[CHGNet 0.3.0 (machine-learned potential)] CuLi2O2 (Immm): volume = 10.1 Å³/atom; vs expt.: volume 9.85 Å³/atom (diffraction)
[PBEsol] Bi3ScO4Se2 (Amm2): volume = 17.4 Å³/atom
[PET-OMat-S+D3(BJ) (machine-learned potential)] SrIn2S4 (Cccm): volume = 25.4 Å³/atom; vs expt.: SrIn2S4 (Fddd): volume 25.66 Å³/atom (diffraction)
[PBE] In3PbAl8 (P-3m1): volume = 21.1 Å³/atom